First-principles data

formula & space group & system & lab value & theory & mean atomic volume [Å³/atom] \\
\hline
CN2Nb4Si & C2/m, No. 12 & +1.5% biaxial strain in the (001) plane & - & LDA & 13.3 \\
CoNiPt & P3m1, No. 156 & -0.75% uniaxial strain along [11-20] & - & GGA-PBEsol & 12.2 \\
Pb2SeTe & R-3m, No. 166 & - & - & GGA-PBEsol & 30.7 \\
SrAu5 & P6/mmm & - & volume 21.10 Å³/atom (diffraction) & MS2 & 20.7 \\
zincblende aluminium phosphide & F-43m, No. 216 & - & - & SevenNet-l3i5 (machine-learned potential) & 20.8 \\
CdZn2 & P6/mmm, No. 191 & - & - & PET-OMAD-S (machine-learned potential) & 16.8 \\
GeO4W & F-43m, No. 216 & at 1.5 GPa & - & GGA-PBEsol & 29.8 \\
TiO2 & P6422 & - & TiO2 (P42/mnm): volume 10.41 Å³/atom (diffraction) & SevenNet-l3i5 (machine-learned potential) & 20.2 \\
Si4TiW & Amm2, No. 38 & -2.4% biaxial strain in the (001) plane & - & GGA-PBEsol & 13.5 \\
As2In4NP & R3m, No. 160 & -1.5% uniaxial strain along [0001] & - & LDA & 23.5 \\
N2ScY & P3m1, No. 156 & - & - & GGA-PBEsol & 12.7 \\
rock-salt NaF & Fm-3m & - & volume 12.49 Å³/atom (341 K, diffraction) & GGA-PBEsol & 12.5 \\
rocksalt titanium mononitride & - & - & volume 9.51 Å³/atom (diffraction) & LAK & 9.8 \\
ZrSiO4 & P2 & - & ZrSiO4 (I41/amd): volume 10.95 Å³/atom (diffraction) & GGA-PBEsol & 16.9 \\
AlGaIn2Se6 & R3, No. 146 & +3% uniaxial strain along [0001] & - & GGA-PBE & 24.5 \\
S2SeZn3 & P3m1, No. 156 & - & - & PBE+D3(BJ) & 20.5 \\